Computed values

At the GGA-PBE level, Ge<sub>2</sub>N<sub>8</sub>Si<sub>3</sub>Sn (space group C2) ((001) biaxial strain, ε = -1.6%) shows an energy relative to the unstrained cell of 8.161 meV/atom and a mean in-plane stress, positive in tension of -6.818 GPa.
At the MACE-MPA-0 (machine-learned potential) level, Y2InGaO6 (space group P-6m2) (+2% biaxial strain in the (0001) plane) shows an energy relative to the unstrained cell of 5.971 meV/atom and a mean in-plane stress, positive in tension of 3.342 GPa.
According to r2SCAN meta-GGA, Mo2N (space group I41/amd) (-1% biaxial strain in the (001) plane) has a volume of 11.9 Å³/atom. As measured, unstrained Mo2N (I41/amd) has a volume of 11.76 Å³/atom (diffraction).
At the GGA-PBEsol level, BiNa<sub>2</sub>O<sub>6</sub>Sb (space group R3) shows a density of 6.327 g/cm³, a mean distance to the nearest neighbour of 2.059 Å, a lattice constant a of 5.595 Å, a lattice constant c of 13.73 Å and a mean distance from the Sb site to its 6 nearest neighbours of 1.992 Å.
At the PET-MAD-S 1.6+D3(BJ) (machine-learned potential) level, Ga<sub>3</sub>InSSe<sub>3</sub> (space group P3m1) shows an elastic constant C44 of 10.42 GPa.
At the DFT-LDA level, ordered In<sub>0.25</sub>Ga<sub>0.75</sub>Se (space group P3m1) shows a hole mass (harmonic mean over directions) of 0.117 m_e.
According to HSE06@PBE, wurtzite AlSb (biaxially strained by +2.4% in the (11-20) plane, cell otherwise fixed) has a theoretical smallest direct gap of 1.378 eV. Experimentally, unstrained AlSb (F-43m) has a smallest direct gap of 2.15 eV.
According to MACE-MPA-0 (machine-learned potential), FePt<sub>6</sub>Si (space group P4/mmm) has a volume of 14.9 Å³/atom.
At the GGA-PBEsol level, ε-Cu<sub>3</sub>Sn (space group Pmmn) ((001) biaxial strain, ε = +1.2%) (remark: doubtful) shows an energy relative to the unstrained cell of 1.763 meV/atom.
According to DFT-LDA, 2H-SnS2 (space group P-3m1) has a volume of 21.7 Å³/atom.
At the GGA-PBE level, CoPd (space group P-6m2) (uniaxially strained by +0.75% along [0001]) shows a volume of 13.5 Å³/atom.
At the DFT-LDA level, Ti4NiCu3Al4 (space group Pm) shows a density of states within about 0.4 eV of the Fermi level of 1.078 states/eV per atom, a spin polarisation near the Fermi level of 1.10 % and a largest spin moment on one atom of 0.417 μB.
According to r2SCAN meta-GGA, Ba<sub>2</sub>NbO<sub>6</sub>Ru (space group P4/mmm) (uniaxially strained by +1% along [110]) has a volume of 13.5 Å³/atom.
At the PET-OMat-S (machine-learned potential) level, CdPbSeTe (space group R3m) shows a lowest optical phonon at the zone centre (negative if imaginary) of 43.83 cm⁻¹.
At the GW (G0W0 from PBE) level, CdI2-type MgBr2 (space group P-3m1) shows a theoretical smallest direct gap of 6.560 eV. In the lab, it shows a band gap of 8.2 eV.
At the r2SCAN meta-GGA level, Cu<sub>4</sub>MgSn (space group F-43m) (uniaxially strained by +2% along [110]) shows a density of 7.640 g/cm³, a mean distance to the nearest neighbour of 2.598 Å, a shortest distance from Sn to its first shell of neighbours of 2.875 Å, a longest distance from Sn to its first shell of neighbours of 3.053 Å and a mean transverse strain of -0.474 %.